compound  space group  expt.  functional  result
GaAlN2  P3m1  -  HSE06  calculated lowest direct bandgap 4.21 eV
BiIn₃O₆  R3  -  HSE06  calculated lowest direct bandgap 3.43 eV
Ga₆Ge₂SiS₃  Pna2₁  -  HSE06  calculated lowest direct bandgap 1.81 eV
BeGeN2  Cmmm  BeGeN2 (Pmc21): band gap 4.9 eV (powder, diffuse reflectance)  HSE06  calculated lowest direct bandgap 4.24 eV; theoretical density 4.80 g/cm³; E_hull (compound itself excluded from the hull) 53 meV/atom